DFT results

1. ZrNCl (space group P3m1): hybrid DFT (HSE06) calculated band gap Eg 4.1 eV [measured: ZrNCl (R-3m): band gap = 2.5 eV]
2. Si(BO3)Cl (space group P-3): r2SCAN+rVV10 mass density 1.99 g/cc, energy above the lowest-energy combination of other phases 52 meV per atom, atomization energy per atom 5.98 eV atom⁻¹
3. ThUC3 (space group I213): DFT (PBE) magnetic moment 0.0 μ_B/atom
4. Cs5Cd2Tl10 (space group C2/m): DFT (PBEsol) magnetic moment 0.0 μ_B/atom
5. Na2Ir3B5 (space group C2): DFT (PBE) magnetic moment 0.0 μ_B/atom
6. full-Heusler Fe2NbGa (space group Fm-3m): DFT (PBE) heat of formation -0.3 eV atom⁻¹
7. ZnAl2GeP4 (space group P-42m): r2SCANh heat of formation -0.5 eV atom⁻¹
8. Li3BaCuSe3 (space group Pmma): r2SCAN+rVV10 magnetic moment 0.0 μ_B/atom